| Formula | Space group | Case | Theory | Remark | Bulk modulus B0 [GPa] | lab value |
|---|---|---|---|---|---|---|
| SnSi₅ | #156 | same cell size and shape as GeSi₅ | GGA-PBEsol | - | 110 | - |
| Al₄P₂AsSb | #160 | - | MACE-MPA-0 (machine-learned potential) | - | 79 | - |
| Y₂CaSe₄ | #227 | - | MACE-MPA-0 (machine-learned potential) | - | 43 | - |
| W₃CP₂ | #155 | - | GGA-PBE | - | 272 | - |
| magnesium telluride | #225 | starting from the P3221 structure | PBE+D3(BJ) | doubtful | 55 | - |
| rocksalt chromium nitride | #225 | - | r2SCAN+rVV10 | not the ground state; doubtful | 258 | bulk modulus 257 GPa (powder, 300 K, synchrotron X-ray diffraction in a large-volume press) |
| CdMgF₄ | #65 | - | PET-OMat-S (machine-learned potential) | - | 84 | - |
| InGa₃S₄ | #156 | - | PET-MAD-S 1.6+D3(BJ) (machine-learned potential) | - | 38 | - |
| zinc tungstate | #15 | - | rVV10 | - | 64 | ZnWO4 (wolframite, P2/c): bulk modulus 145 GPa (powder, high-pressure x-ray diffraction) |
| InGaS2 | P-6m2 | - | PBE+D3(BJ) | - | 33 | - |
| Ga₂PN | #115 | - | MACE-MPA-0 (machine-learned potential) | - | 80 | - |
| zincblende indium phosphide | #216 | - | rSCAN | - | 69 | bulk modulus 71 GPa (cubic) |
| FeCo2Ni3 | P2/m | - | MACE-MPA-0 (machine-learned potential) | - | 209 | - |
| Cd2STe | P3m1 | - | SevenNet-0 (machine-learned potential) | - | 39 | - |
| Al₂NP | #123 | - | PET-MAD-S 1.6 (machine-learned potential) | - | 162 | - |
| In7PAs5Sb | R3m | - | PET-OMAD-S (machine-learned potential) | - | 53 | - |
| magnesium gallium selenide | #121 | - | PET-OMat-S (machine-learned potential) | - | 35 | - |
| Sc₃Al₂N₅ | #12 | - | PET-OMAD-S (machine-learned potential) | - | 213 | - |
| Hg2SSe | P-4m2 | on the lattice of Cd2SSe | SevenNet-0 (machine-learned potential) | - | 52 | - |
| Y₅GaN₆ | #187 | - | GGA-PBEsol | - | 137 | - |
| TiNiCoAl | #99 | - | MACE-MPA-0 (machine-learned potential) | - | 166 | - |
| Fe₅Co₄Ni | #65 | - | EAM (force field) | - | 175 | - |
| GaAlP2 | P-4m2 | - | r²SCAN | - | 89 | - |
| A-type yttria | - | - | PET-OMat-S (machine-learned potential) | - | 141 | Y2O3 (Ia-3): bulk modulus 149.5 GPa (single crystal, Brillouin scattering) |